Computed values

Within r²SCAN, rhombohedral MgSn in R-3m (remark: without LO-TO splitting) is found to have a highest-frequency Γ mode without LO–TO splitting of 260 1/cm.

trigonal CdHgSTe in P3m1 (-0.5% (0001) biaxial strain) was studied in SevenNet-l3i5 (machine-learned potential) (remark: without LO-TO splitting), where its highest-frequency Γ mode without LO–TO splitting equals 241 1/cm.

Within r²SCAN, an ultrathin sheet of BN (under an in-plane biaxial strain of +2.4%) (remark: without LO-TO splitting) is found to have a highest-frequency Γ mode without LO–TO splitting of 1233 1/cm.

As measured, unstrained KF (Fm-3m) has a highest zone-centre phonon of 185.8 cm⁻¹. Within PBEsol+D3(BJ), cubic KF in Fm-3m (+2.4% (001) biaxial strain) (remark: without LO-TO splitting) is found to have a highest-frequency Γ mode without LO–TO splitting of 227 1/cm.

Experiment gives Si0.5Ge0.5 (diamond-type random alloy, Fd-3m) a highest zone-centre phonon of 490 cm⁻¹ (film, 300 K, Raman scattering). rhombohedral ordered Si0.5Ge0.5 in R-3m was studied in DFT-LDA (remark: without LO-TO splitting), where its highest-frequency Γ mode without LO–TO splitting equals 493 1/cm.

Within SevenNet-l3i5 (machine-learned potential), orthorhombic PdPtSi2 in Pmc21 (remark: without LO-TO splitting) is found to have a highest-frequency Γ mode without LO–TO splitting of 361 1/cm.

orthorhombic TaTiSi2 in Cmmm was studied in r²SCAN (remark: without LO-TO splitting), where its highest-frequency Γ mode without LO–TO splitting equals 382 1/cm.

Within GGA-PBE, InGa2PBi2 in I-4m2 (remark: without LO-TO splitting) is found to have a highest-frequency Γ mode without LO–TO splitting of 272 1/cm.

In experiments on GaS (3R rhombohedral R-3m), the highest zone-centre phonon is 362 cm⁻¹ (film, Raman). Within DFT-LDA, rhombohedral GaS in R-3m (-2.4% (0001) biaxial strain) (remark: without LO-TO splitting) is found to have a highest-frequency Γ mode without LO–TO splitting of 380 1/cm.

Experimentally, unstrained SiC (3C (zinc blende), F-43m) has a highest zone-centre phonon of 797.5 cm⁻¹ (292 K, FTIR reflectance). 3C-SiC in F-43m (+1.5% [001]/[110] shear strain) was studied in GGA-PBE (remark: without LO-TO splitting), where its highest-frequency Γ mode without LO–TO splitting equals 784 1/cm.

tetragonal BaCaZr2O6 in P4/mmm was studied in rigid-ion Morse (force field) (remark: without LO-TO splitting), where its highest-frequency Γ mode without LO–TO splitting equals 923 1/cm.

Within GGA-PBEsol, hexagonal WMo2C3 in P-6m2 (pressure: 6 GPa) (remark: without LO-TO splitting) is found to have a highest-frequency Γ mode without LO–TO splitting of 742 1/cm.

As measured, unstrained LiF (Fm-3m) has a highest zone-centre phonon of 305.2 cm⁻¹. cubic LiF in Fm-3m (under biaxial strain of +1% in the (001) plane, other dimensions fixed) was studied in RPBE+D3 (remark: without LO-TO splitting), where its highest-frequency Γ mode without LO–TO splitting equals 253 1/cm.

Within SevenNet-l3i5 (machine-learned potential), tetragonal Th3Si2 in P4/mbm (-1% (100) biaxial strain) (remark: without LO-TO splitting) is found to have a highest-frequency Γ mode without LO–TO splitting of 318 1/cm.

trigonal InAlNSb in P3m1 (-1% uniaxial strain parallel to [0001]) was studied in GGA-PBE (remark: without LO-TO splitting), where its highest-frequency Γ mode without LO–TO splitting equals 653 1/cm.

rhombohedral CuSbTe2 in R3m was studied in SevenNet-l3i5 (machine-learned potential) (remark: without LO-TO splitting), where its highest-frequency Γ mode without LO–TO splitting equals 184 1/cm.

orthorhombic AlB7As8 in Imm2 was studied in GFN1-xTB (tight binding) (remark: doubtful: it relaxed to a cell whose proportions differ from the given one's by over 8%; without LO-TO splitting), where its highest-frequency Γ mode without LO–TO splitting equals 1059 1/cm.

Within GGA-PBEsol, hexagonal ordered Ga0.5Al0.5N in P-6m2 (remark: without LO-TO splitting) is found to have a highest-frequency Γ mode without LO–TO splitting of 672 1/cm.

orthorhombic LuCrO3 (pressure: 6 GPa) was studied in PET-OMat-S+D3(BJ) (machine-learned potential) (remark: not the ground state; without LO-TO splitting), where its highest-frequency Γ mode without LO–TO splitting equals 701 1/cm.

Within MACE-MPA-0 (machine-learned potential), AcN in P63mc (remark: without LO-TO splitting) is found to have a highest-frequency Γ mode without LO–TO splitting of 352 1/cm.

Within PET-MAD-S 1.6 (machine-learned potential), NbSi2 in I4/mmm (on the lattice of MoSi2) (remark: without LO-TO splitting) is found to have a highest-frequency Γ mode without LO–TO splitting of 419 1/cm.

O3-NaRuO2 (-3% uniaxial strain parallel to [0001]) was studied in PET-OMat-S+D3(BJ) (machine-learned potential) (remark: without LO-TO splitting), where its highest-frequency Γ mode without LO–TO splitting equals 512 1/cm.

Within SevenNet-l3i5 (machine-learned potential), hexagonal AuCoIn in P63/mmc (remark: without LO-TO splitting) is found to have a highest-frequency Γ mode without LO–TO splitting of 192 1/cm.

In the lab, Ge (P63/mmc) shows a highest zone-centre phonon of 299 cm⁻¹ (4-layer polytype, powder, Raman). Within DFT-LDA, hexagonal-diamond Ge in P63/mmc (remark: without LO-TO splitting) is found to have a highest-frequency Γ mode without LO–TO splitting of 297 1/cm.

Within PET-OMat-S (machine-learned potential), tetragonal MnFe4Pd2Ni3 in P4mm (remark: without LO-TO splitting) is found to have a highest-frequency Γ mode without LO–TO splitting of 266 1/cm.

orthorhombic RhPtO4 in Cmmm was studied in MACE-MPA-0 (machine-learned potential) (remark: without LO-TO splitting), where its highest-frequency Γ mode without LO–TO splitting equals 622 1/cm.

B2 LaMg in Pm-3m was studied in MACE-MPA-0 (machine-learned potential) (remark: without LO-TO splitting), where its highest-frequency Γ mode without LO–TO splitting equals 199 1/cm.

Within MACE-MPA-0 (machine-learned potential), cubic Ni2MgGe in Fm-3m (remark: without LO-TO splitting) is found to have a highest-frequency Γ mode without LO–TO splitting of 299 1/cm.

Within Stillinger-Weber (force field), an ultrathin sheet of MoS2 (uniaxial ε = +1% along the shortest lattice translation) (remark: without LO-TO splitting) is found to have a highest-frequency Γ mode without LO–TO splitting of 506 1/cm.

Within MACE-MPA-0 (machine-learned potential), hexagonal TaRuC2 in P-6 (remark: without LO-TO splitting) is found to have a highest-frequency Γ mode without LO–TO splitting of 518 1/cm.

As measured, unstrained GaSb (zinc blende, F-43m) has a highest zone-centre phonon of 225.6 cm⁻¹ (Raman scattering). Within PBE+D4, zinc-blende GaSb in F-43m (+1.6% (110) biaxial strain) (remark: doubtful: the pseudopotential, basis or grid may have caused an error; without LO-TO splitting) is found to have a highest-frequency Γ mode without LO–TO splitting of 222 1/cm.

Within PET-OMat-S (machine-learned potential), an ultrathin sheet of WMoS2Se2 (under an in-plane biaxial strain of +0.75%) (remark: without LO-TO splitting) is found to have a highest-frequency Γ mode without LO–TO splitting of 393 1/cm.